Simulation summary

* YNbO4 [P21], (001) surface plane, 5.3 Å film: SevenNet-l3i5 (machine-learned potential) surface energy 1.59 J/m^2
* PdAgCuIn [P3m1], (11-20) surface plane, 4.6 Å film: PW91 WF 4.15 eV
* ZrO2 [Pca21], (100) surface plane, 5.3 Å film: r²SCAN average nearest-neighbor distance ⟨dNN⟩ 2.012 Å, film thickness measured between the outermost atomic centers 4.517 Å, shortest interatomic distance 2.008 Å
* 2H-SnS2 [P-3m1], two-dimensional crystal, 2 layers: r²SCAN calculated smallest valence-to-conduction band gap at the same k-point 2.074 eV; vs expt.: bulk SnS2 (CdI2 type, P-3m1): smallest direct gap 2.88 eV (single crystal, forbidden direct transitions, optical absorption)
* wurtzite MgTe, (10-10) surface plane, 4.0 Å film: PET-OMAD-S (machine-learned potential) surface energy 0.29 J/m^2
* cubic GaP, (110) surface plane, 9.6 Å film: vdW-DF-C09 (remark: doubtful: it includes the strain energy of another functional's geometry) surface energy 1.04 J/m^2; vs expt.: surface energy 1.5 J/m² (single crystal, (110) face, indentation bend fracture)
* GeS2 [P3221], (10-11) surface plane, 8.0 Å film: HSE electron affinity (EA) 5.29 eV
* NaLiSiH6 [F-43m], (110) surface, 5.0 Å film: PBE+D3(BJ) (remark: doubtful: it includes the strain energy of another functional's geometry) surface energy 0.53 J/m^2
* CoPtNiAl3 [Amm2], (010) surface plane, 8.2 Å film: GGA-PBEsol DOS within ~0.2 eV of EF 0.449 states/eV per atom, spin polarization near the Fermi level -1.35 %, largest on-site spin moment 0.249 μ_B
* Li2TiF6 [P42/mnm]: r²SCAN a 4.623 Å, c-axis lattice parameter 8.877 Å; vs expt.: a = 4.63 Å (trirutile)
* AuLiGa [F-43m], (110) surface plane, 10.6 Å film: RPBE+D3 (remark: doubtful: it includes the strain energy of another functional's geometry) surface energy 0.95 J/m^2
* ZrNbN2 [P-6m2], (11-20) surface plane, 4.6 Å film: MACE-MPA-0 (machine-learned potential) surface energy 2.20 J/m^2
* cubic GaAs: WC volume per atom 23.2 Å³/atom; vs expt.: volume 22.59 Å³/atom (diffraction)
* ordered W0.75Mo0.25Se1.5Te0.5 [P3m1], Cl dopant on a Te site (site 2 of 2), 1 in 8: PBE+D3(BJ) substitution energy E_sub -0.04 eV
* ZnTe [F-43m]: GGA-PBE a 6.184 Å, crystal density 5.420 g/cm^3, average nearest-neighbor distance ⟨dNN⟩ 2.678 Å, mean nearest-neighbour (NN) distance of tellurium for a coordination number of 4 2.678 Å; vs expt.: a = 6.101 Å (powder, X-ray diffraction), density 5.636 g/cm³ (300 K)
* PbMgSeTe [R3m], Bi dopant on a Pb site, 1 in 7: r²SCAN+rVV10 calculated largest eigenvalue gap in the neighborhood of the Fermi level 0.707 eV, calculated energy separation between the highest filled and lowest empty states 0.000 eV
* HfSn3Se2S6, two-dimensional crystal: HSE calculated E_gap 1.40 eV
* C7Si [P3m1], (11-20) surface plane, 6.6 Å film: GGA-PBE (remark: doubtful: it includes the strain energy of another functional's geometry) surface energy 1.89 J/m^2
* CuAl5 [Cmmm], neutral Cu vacancy, 36-atom cell: GGA-PBEsol mean radial displacement of the defect's first coordination shell (positive outward) -0.005 Å, maximum host-atom displacement 0.024 Å
* ordered In0.5Ga0.5AlO3 [Cm], Pb dopant on an In site, 1 in 4: GGA-PBEsol substitution energy E_sub 2.96 eV
* ordered Hf0.5Ti0.5O2 [C2/m], (100) surface plane, 10.1 Å film: WC electron affinity (EA) 3.49 eV
* LaCuSb2 [P4/nmm]: PET-MAD-S 1.6 (machine-learned potential) volume per atom 25.0 Å³/atom
* ThCr2Si2-type BaRh2As2 [I4/mmm], neutral As vacancy, 25-atom cell, from the pure elements: PET-MAD-S 1.6 (machine-learned potential) E_form 2.53 eV
* Zr2Co2BiSb [P-4m2]: GGA-PBEsol energy of mixing ΔE_mix (reference states: ZrCoBi and ZrCoSb, both in space group F-43m) 3.160 meV/atom